Compound, Space group, Theory, Magnetic moment per atom [μB/atom], lab value
Rb3Gd2O5, P2/m, r2SCAN meta-GGA, 0.0, -
tetragonal CsGaLa2O5, I4/mcm, HSE06 hybrid DFT, 0.0, -
EuCdSi, P-62m, r2SCAN meta-GGA, 2.3, -
tetragonal FeNaO2, I-42d, GGA-PBE, 0.0, "FeNaO2 (R-3m): saturation moment per atom 1.25 μB (in a saturating field, pulsed-field magnetization to 25 T)"